## InYAl (No. 194)
MACE-MPA-0 (machine-learned potential) results
remark: without LO-TO splitting
highest-frequency Γ mode without LO–TO splitting: 264 1/cm

## Nb<sub>6</sub>IrPt (No. 200)
DFT-PBEsol results
mean atomic volume: 17 Å³/atom

## LiHIBr (No. 8)
DFT (r2SCAN) results
highest Γ-point phonon frequency of the simulation cell: 2099 1/cm

## YRhIn2 (Cmcm), +1.6% biaxial strain in the (100) plane, other dimensions held
v2-sregTM results
density of states within about 0.2 eV of the Fermi energy: 0.575 states/eV per atom

## La<sub>2</sub>ScRhZn<sub>2</sub> (No. 139)
r2SCAN+D3(BJ) results
remark: doubtful: the cell and its end members may not have kept one structure
excess enthalpy over a mechanical mixture of P4/mmm Sc<sub>3</sub>RhZn<sub>2</sub> and P4/mmm La<sub>3</sub>RhZn<sub>2</sub>: 78.84 meV/atom

## NaRhF6 (R-3), (0001) biaxial strain, ε = -2.4%
DFT-PBEsol results
remark: without LO-TO splitting
highest-frequency Γ mode without LO–TO splitting: 643 1/cm

## NbSi2 (Cmcm), -1.2% biaxial strain in the (001) plane
rVV10 results
mean atomic volume: 15 Å³/atom
observed: unstrained NbSi2 (P6222): volume 14.60 Å³/atom (diffraction)

## In<sub>3</sub>Al<sub>2</sub>NSb<sub>4</sub> (No. 44)
SevenNet-l3i5 (machine-learned potential) results
mean atomic volume: 29 Å³/atom

## Ti<sub>3</sub>NbPd<sub>8</sub> (No. 71)
r2SCAN+SOC results
density of states within about 0.4 eV of the Fermi energy: 0.520 states/eV per atom

## K<sub>2</sub>InBr<sub>5</sub> (No. 5)
DFT (r2SCAN) results
mean atomic volume: 40 Å³/atom

## Ta3Zr3CN2 (P3m1)
DFT-PBEsol results
density of states within about 0.2 eV of the Fermi energy: 0.615 states/eV per atom
C11: 398.9 GPa
C12: 123.4 GPa
C13: 117.1 GPa
C33: 420.6 GPa
C44: 32.97 GPa

## In<sub>2</sub>SeCl<sub>4</sub> (No. 139)
r2SCAN+SOC results
mean atomic volume: 31 Å³/atom

## Sr4Sb2O (I4mm)
DFT-PBEsol results
remark: without LO-TO splitting
highest-frequency Γ mode without LO–TO splitting: 293 1/cm

## ZnCdSSe (No. 8)
vdW-DF2 results
mean atomic volume: 27 Å³/atom

## PbAg<sub>2</sub>S<sub>2</sub> (No. 164), fixed BaAg<sub>2</sub>S<sub>2</sub> cell
DFT-PBEsol results
remark: without LO-TO splitting
highest-frequency Γ mode without LO–TO splitting: 226 1/cm

## Rb<sub>3</sub>LaCl<sub>6</sub> (No. 12)
SevenNet-0 (machine-learned potential) results
E<sub>f</sub>: -2.2 eV per atom